Within MACE-MPA-0+D3(BJ) (machine-learned potential), Si2CN4 (Aea2) (ε_biax = -1.2% in the (001) plane) is found to have an average volume per atom of 13.2 A^3/atom.

ordered AlP0.4As0.6 (R3m) was studied in SevenNet-l3i5+D3(BJ) (machine-learned potential), where its average volume per atom equals 21.6 A^3/atom.

Within r2SCAN, B4 zinc monoxide (-1.2% [0001] uniaxial strain) is found to have an average volume per atom of 11.8 A^3/atom. When unstrained ZnO (P63mc) is measured, the volume is 11.90 Å³/atom (298 K, diffraction).

HfZrGeTiO8 (I-4) was studied in PBE, where its average volume per atom equals 10.8 A^3/atom.

Na3Hg (Fm-3m) was studied in LDA, where its average volume per atom equals 24.2 A^3/atom.

β-Ag2Te (P21/c) (+0.8% biaxial strain in the (010) plane) was studied in r2SCAN, where its average volume per atom equals 23.2 A^3/atom. Experiment gives unstrained Ag2Te (P21/c) a volume of 22.56 Å³/atom (297 K, diffraction).

cadmium diarsenide (I4_122) (ε_biax = +1% in the (001) plane) was studied in PET-OMAD-S (machine-learned potential), where its average volume per atom equals 25.1 A^3/atom.

ordered Pt3Sb0.5As0.5 (I4mm) was studied in PBE, where its average volume per atom equals 16.8 A^3/atom.

Within PBE, ordered Sn0.5Ge0.5O2 (Pnc2) is found to have an average volume per atom of 11.0 A^3/atom.

Ta2W2Se7Te (P1) (+2.4% uniaxial strain along [001]) was studied in r2SCAN+D3(BJ), where its average volume per atom equals 22.2 A^3/atom.

FeNi (Pm-3m) was studied in LDA, where its average volume per atom equals 10.6 A^3/atom. In experiments on FeNi (P4/mmm), the volume is 11.49 Å³/atom (diffraction).

Within PET-OMAD-S (machine-learned potential), C15 ScAl2 is found to have an average volume per atom of 17.8 A^3/atom.

Li2BiNbO6 (Fm-3m) was studied in r2SCAN, where its average volume per atom equals 12.9 A^3/atom.

MgCdZnTe3 (P3m1) was studied in PBE, where its average volume per atom equals 33.4 A^3/atom.

rubidium cadmium tribromide (P6_3mc) was studied in SevenNet-0 (machine-learned potential), where its average volume per atom equals 35.5 A^3/atom.

Within SevenNet-l3i5 (machine-learned potential), VAu4 (I4/m) (ε_biax = +2.4% in the (110) plane) is found to have an average volume per atom of 17.6 A^3/atom.

InGa2P2Sb (Imm2) was studied in r2SCAN+rVV10, where its average volume per atom equals 24.3 A^3/atom.

Within PBE, Ni2CuSn (Amm2) (pressure: 6 GPa) is found to have an average volume per atom of 13.0 A^3/atom. Experimentally, Ni2CuSn (Fm-3m) at ambient pressure has a volume of 13.05 Å³/atom (diffraction).

Within LDA, Zr2I3Br3 (Pm) (at 0.5 GPa) is found to have an average volume per atom of 31.2 A^3/atom.

Mg2CdZnO4 (P4mm) was studied in PBEsol, where its average volume per atom equals 10.6 A^3/atom.

NbSnS2Se2 (P3m1) was studied in PBE+D3(BJ), where its average volume per atom equals 21.3 A^3/atom.

rock-salt RbH (Fm-3m) (-2% biaxial strain in the (001) plane) was studied in LDA, where its average volume per atom equals 23.7 A^3/atom. Experimentally, unstrained RbH (Fm-3m) has a volume of 27.50 Å³/atom (diffraction).

Within PET-OMAD-S+D3(BJ) (machine-learned potential), OsO4 (C2/c) is found to have an average volume per atom of 15.4 A^3/atom. In the lab, OsO4 (C2) shows a volume of 16.43 Å³/atom (diffraction).

Within AM05, CaPd2Cd (Fm-3m) is found to have an average volume per atom of 18.4 A^3/atom.

TiSiC2 (P6_3mc) was studied in PBEsol, where its average volume per atom equals 11.6 A^3/atom.

Within PBE, copper antimony disulphide (C2/m) is found to have an average volume per atom of 19.3 A^3/atom. When CuSbS2 (Pnma) is measured, the volume is 20.69 Å³/atom (diffraction).

Within PET-OMat-S (machine-learned potential), Ti2Si3C5 (R3m) is found to have an average volume per atom of 11.6 A^3/atom.

Within rSCAN, rock-salt strontium monoselenide (pressure: 1 GPa) is found to have an average volume per atom of 30.2 A^3/atom. Experiment gives SrSe (Fm-3m) at ambient pressure a volume of 30.23 Å³/atom (diffraction).

Within MACE-MPA-0 (machine-learned potential), lutetium orthoaluminate (R32) is found to have an average volume per atom of 11.1 A^3/atom.

Within PBEsol, Hf2CGe (Imm2) is found to have an average volume per atom of 15.0 A^3/atom.

ordered W0.5Mo0.5O3 (Fm-3m) (ε_biax = +2.4% in the (001) plane) was studied in PET-OMAD-S (machine-learned potential), where its average volume per atom equals 14.3 A^3/atom.

ZnGeO2 (Cmc21) was studied in LDA, where its average volume per atom equals 11.2 A^3/atom.